Simulation summary

crystal & symmetry & functional & remark & result & lab value \\
\hline
LiInS2 & Pna21 & revPBE & - & volume 24.3 Å³/atom & volume 22.43 Å³/atom (diffraction) \\
β-Nb$_3$Br$_8$ & - & rev-vdW-DF2 & without LO-TO splitting & top optical phonon 303 cm-1 & highest zone-centre phonon 310 cm⁻¹ (300 K, polarized Raman scattering) \\
melilite-type Sr$_2$CdGe$_2$OS$_6$ & - & r2SCAN & - & energy of formation -1.42 eV/atom & - \\
neighborite (NaMgF$_3$) & - & rVV10 & - & energy of formation -3.41 eV/atom & formation enthalpy -1716 kJ/mol (298 K) \\